Simulation summary

NiAs-type MoN by DFT (r2SCAN) → mean atomic volume 10 Å3/atom; vs observed: MoN (P63mc): volume = 10.01 Å³/atom (diffraction)
K2(OH)Br (space group P21/m, No. 11) by DFT (r2SCAN) → mean atomic volume 23 Å3/atom
Fe6CoPt (space group R-3m, No. 166) by DFT (r2SCAN) → mean atomic volume 12 Å3/atom
MnRu3 (space group Imm2, No. 44) by DFT (r2SCAN) → mean atomic volume 13 Å3/atom
EuIn2As2 (space group P63/mmc, No. 194) by r²SCAN+rVV10 → mean atomic volume 27 Å3/atom; vs observed: volume = 27.42 Å³/atom (90 K, diffraction)
La5As4Br (space group I4/m, No. 87) by r²SCAN+rVV10 → mean atomic volume 29 Å3/atom
C8H8N18O8 (space group P-1, No. 2) by r²SCAN+rVV10 → mean atomic volume 10 Å3/atom; vs observed: volume = 10.31 Å³/atom (85 K, diffraction)
CsAuI4O12 (space group P-1, No. 2) by DFT (r2SCAN) → mean atomic volume 17 Å3/atom; vs observed: volume = 17.04 Å³/atom (293 K, diffraction)
Mg3Ni2Zn (space group Fd-3m, No. 227) by DFT (r2SCAN) → mean atomic volume 15 Å3/atom
Sc4Sb2PS (space group P2/m, No. 10) by DFT (r2SCAN) → mean atomic volume 22 Å3/atom
Mg3Ag2Al7 (space group R-3m) by DFT (r2SCAN) → mean atomic volume 18 Å3/atom
Cd3AsI2Cl (space group Pm, No. 6) by r²SCAN+rVV10 → mean atomic volume 33 Å3/atom
Nb4RhPt3 (space group P4/mmm, No. 123) by DFT (r2SCAN) → mean atomic volume 16 Å3/atom
Rb3SiH7 (space group P4/mbm, No. 127) by DFT (r2SCAN) → mean atomic volume 16 Å3/atom
Sc3Pd4In (space group R-3m, No. 166) by DFT (r2SCAN) → mean atomic volume 18 Å3/atom
NaAlTi3O8 (space group Cm, No. 8) by DFT (r2SCAN) → mean atomic volume 11 Å3/atom
Hf2AlSi3 (space group Amm2) by DFT (r2SCAN) → mean atomic volume 16 Å3/atom
In5Sn6 (space group C2/m, No. 12) by DFT (r2SCAN) → mean atomic volume 28 Å3/atom
ZrGa2 (space group Imma, No. 74) by DFT (r2SCAN) → mean atomic volume 17 Å3/atom; vs observed: ZrGa2 (Cmmm): volume = 17.69 Å³/atom (diffraction)
NiPd4Pt (space group P2/m) by DFT (r2SCAN) → mean atomic volume 14 Å3/atom
Ca4NiGa (space group C2/c) by DFT (r2SCAN) → mean atomic volume 29 Å3/atom
MoFe2Ni (space group P4/mmm, No. 123) by DFT (r2SCAN) → mean atomic volume 12 Å3/atom
Fr2CdSn (space group Cmcm, No. 63) by DFT (r2SCAN) → mean atomic volume 49 Å3/atom
Ba2SrHf2O7 (space group I4/mmm, No. 139) by DFT (r2SCAN) → mean atomic volume 16 Å3/atom